First-principles data

formula; symmetry; system; functional; result; measured
monoclinic F6RbSbTl2; Cm, no. 8; -; r2SCAN+rVV10; "volumetric mass density 6.12 g/cc; energy above the convex hull of competing phases 49 meV/atom; cohesive energy (E_coh) 3.75 eV atom⁻¹"; -
scheelite-type CaMoO4; I4_1/a, no. 88; -; HSE; calculated minimum direct band gap 4.88 eV; band gap = 3.87 eV (powder, optical band gap)
cubic F6KNi2; Fm-3m, no. 225; -; r2SCAN+U; "maximum local moment m_max 1.48 Bohr magnetons; magnetization 0.30 T; modulus of the electron spin polarization P(EF) 100 %; energy by which FM order is favored over the best competing order 42 meV per magnetic atom"; -
rhombohedral AsHSi; R-3, no. 148; -; r²SCAN; "volumetric mass density 3.20 g/cc; energy above the convex hull of competing phases 44 meV/atom; cohesive energy (E_coh) 3.33 eV atom⁻¹"; -
perovskite LaNiO3; R-3c, no. 167; -; r2SCAN+rVV10; E_f -2.6 eV atom⁻¹; -
monoclinic Hf2LaNbO8; P2, no. 3; no spin; r²SCAN; E_f -3.5 eV atom⁻¹; -
trigonal GeO2; P-31m, no. 162; -; rev-vdW-DF2; "calculated offset of the lowest direct gap above the band gap Eg in a free-standing single layer 0.00 eV; isolated-layer ionization energy IE (work function if metallic) 8.84 eV; vacuum level offset ΔE_vac between the two sides of an isolated layer 0.00 eV; calculated bulk-to-monolayer band-gap widening 0.35 eV; total magnetic moment per area of an isolated single layer 0 μB per nm²"; -
Bi3SeS2I3; P31m; -; r2SCAN+D4; E_f -0.5 eV atom⁻¹; -
monoclinic Bi2GaMnO6; Cm, no. 8; -; r2SCAN+rVV10; E_f -1.7 eV atom⁻¹; -
orthorhombic Al2CoLu; Cmcm, no. 63; -; GGA-PBE; "volumetric mass density 7.03 g/cc; cohesive energy (E_coh) 4.55 eV atom⁻¹; D(EF) 0.72 per eV per atom"; -
Cs2IrCl6; I4/mmm; -; r2SCAN+rVV10; "volumetric mass density 4.30 g/cc; cohesive energy (E_coh) 3.45 eV atom⁻¹"; -
monoclinic Mg2N3Nb; C2/c, no. 15; -; r²SCAN; E_f -1.2 eV atom⁻¹; -
tetragonal AuF4Na; P4_2/m, no. 84; -; DD-r2SCANH with spin-orbit coupling; DD-r2SCANH minimum direct gap minus fundamental gap 0.03 eV; -
tetragonal Li5LuS4; P-42m, no. 111; -; r²SCAN; E_f -1.6 eV atom⁻¹; -
tetragonal B4NiTh; P4/mmm, no. 123; -; r²SCAN; magnetic moment per atom 0.0 μB/atom; -
orthorhombic Ca13Ni2Zn2; Immm, no. 71; -; r²SCAN; volume 33 A^3/atom; -
RbCuSb2Te4; Cmcm; -; r²SCAN; magnetic moment per atom 0.0 μB/atom; -
cubic Be5Fe; F-43m, no. 216; no spin; GGA-PBE; "volumetric mass density 3.43 g/cc; cohesive energy (E_coh) 4.00 eV atom⁻¹; D(EF) 0.92 per eV per atom"; Be5Fe (phase not stated): density = 3.289 g/cm³ (X-ray density)
Ruddlesden-Popper Ba2O4Sn; -; -; HSE; calculated band gap 4.5 eV; -
hexagonal AsCrO3; P6_322, no. 182; -; r2SCAN+rVV10; "volumetric mass density 4.51 g/cc; energy above the convex hull of competing phases -4 meV/atom; cohesive energy (E_coh) 4.97 eV atom⁻¹"; -
orthorhombic perovskite CrO3Sc; -; -; r2SCAN+rVV10; magnetic moment per atom 0.0 μB/atom; -
Na2Hg3F12; C2/m; -; r²SCAN; volume 15 A^3/atom; -
orthorhombic Al2CeFe3; Cmmm, no. 65; -; r²SCAN; "maximum local moment m_max 2.67 Bohr magnetons; magnetization 0.75 T; modulus of the electron spin polarization P(EF) 28 %"; -
MgNi2Be; P4/mmm; -; r²SCAN; "shear modulus μ 75 GPa; tensile modulus 190 GPa"; -